{"formula": "orthorhombic Ni2FeMoP2", "sg": "#38", "case": "(001) in-plane biaxial strain of -1%", "xc": "PBEsol", "density of states within about 0.4 eV of the Fermi level [states/eV per atom]": 0.663, "spin polarisation near the Fermi level [%]": -29.97, "largest spin moment on one atom [μB]": 1.695, "energy relative to the unstrained cell [meV/atom]": 2.621, "mean in-plane stress, positive in tension [GPa]": -3.547}
{"formula": "rhombohedral GeSb2S4", "sg": "#160", "xc": "LAK", "computed band gap [eV]": 0.30}
{"formula": "orthorhombic AsNbO4", "sg": "#52", "xc": "PBEsol", "mean electron effective mass [electron masses]": 1.09}
{"formula": "trigonal AlIn2P2Sb", "sg": "#156", "xc": "PBEsol", "remark": "doubtful: it includes the strain energy of another functional's geometry", "formation energy [eV per atom]": -0.18}
{"formula": "RuCoB2", "sg": "I-4m2", "xc": "PET-OMat-S (machine-learned potential)", "volume [Å³ per atom]": 8.9}
{"formula": "Pt2TlS3", "sg": "P-3m1", "case": "+0.75% biaxial strain in the (0001) plane", "xc": "PBE", "strain normal to the (0001) plane [%]": -1.106}
{"formula": "cubic VLuO3", "sg": "#221", "xc": "HSE06", "computed band gap [eV]": 0.00}
{"formula": "α-SnBaP2O8", "case": "+0.8% [001] uniaxial strain", "xc": "SevenNet-0+D3(BJ) (machine-learned potential)", "volume [Å³ per atom]": 14.4, "expt.": "unstrained SnBaP2O8 (C2/m): volume 14.13 Å³/atom (293 K, diffraction)"}
{"formula": "KLiH2O2", "sg": "P-4m2", "xc": "RPBE+D3", "volume [Å³ per atom]": 12.5}
{"formula": "rock-salt CsCl", "sg": "Fm-3m", "case": "at 3 GPa", "xc": "LAK", "volume [Å³ per atom]": 37.4, "expt.": "CsCl (Fm-3m) at ambient pressure: volume 43.24 Å³/atom (diffraction)"}
{"formula": "InGa3Al2N6", "sg": "Cm", "case": "-1% biaxial strain in the (001) plane", "xc": "PBEsol", "volume [Å³ per atom]": 11.5}
{"formula": "triclinic GeSiS2Se2", "sg": "#1", "case": "67% unlike-species pairs, P1 ordering", "xc": "PBE", "remark": "doubtful: it includes the strain energy of another functional's geometry", "energy relative to the C2 order with 67% unlike pairs [meV/atom]": -0.525}
{"formula": "calcite-type manganese carbonate", "xc": "r2SCAN", "lattice constant a [Å]": 4.775, "lattice constant c [Å]": 15.51, "density [g/cm³]": 3.739, "mean distance to the nearest neighbour [Å]": 1.470, "expt.": "a = 4.777, c = 15.664 Å (rhodochrosite), density 3.7 g/cm³ (rhombohedral, single crystal)"}
{"formula": "LuAl3O6", "sg": "R3", "xc": "MACE-MPA-0 (machine-learned potential)", "formation energy [eV per atom]": -3.26}
{"formula": "Fe2Si", "sg": "P63/mmc", "case": "at 3 GPa", "xc": "PBEsol", "volume [Å³ per atom]": 10.8}
{"formula": "cubic NaO3F", "sg": "#198", "xc": "SevenNet-l3i5 (machine-learned potential)", "volume [Å³ per atom]": 14.2}
{"formula": "rhombohedral Zr2Hf2C3N", "sg": "#166", "case": "(10-10) in-plane biaxial strain of -0.8%", "xc": "WC", "computed band gap [eV]": 0.00}
{"formula": "monoclinic Ga3InAs4", "sg": "#8", "case": "(100) in-plane biaxial strain of +1.6%", "xc": "PET-OMat-S+D3(BJ) (machine-learned potential)", "volume [Å³ per atom]": 25.0}
{"formula": "tetragonal Ge2InTaO6", "sg": "#123", "xc": "PBE", "mean electron effective mass [electron masses]": 0.28}
{"formula": "orthorhombic Ga2VSc", "sg": "#47", "xc": "SCAN", "remark": "doubtful: it includes the strain energy of another functional's geometry", "formation energy [eV per atom]": -0.42}
{"formula": "tetragonal Ti2PbSrO6", "sg": "#123", "xc": "HSE03", "computed band gap [eV]": 2.96, "expt.": "Pb0.5Sr0.5TiO3 (alloy): optical gap 3.55 eV (film)"}
{"formula": "Sn2S3Se", "sg": "Cm", "case": "P3m1 order", "xc": "LDA+SOC", "remark": "doubtful: it includes the strain energy of another functional's geometry", "energy relative to the P2/m order [meV/atom]": 3.060}
{"formula": "CoSc2SnO6", "sg": "P-6m2", "xc": "rigid-ion Morse (force field)", "volume [Å³ per atom]": 12.4}
{"formula": "hexagonal Pd3Ti3GeSi2", "sg": "#189", "case": "biaxially strained by -3.6% in the (0001) plane, cell otherwise fixed", "xc": "PBE", "density of states within about 0.2 eV of the Fermi level [states/eV per atom]": 0.535, "energy relative to the unstrained cell [meV/atom]": 49.75, "mean in-plane stress, positive in tension [GPa]": -15.73}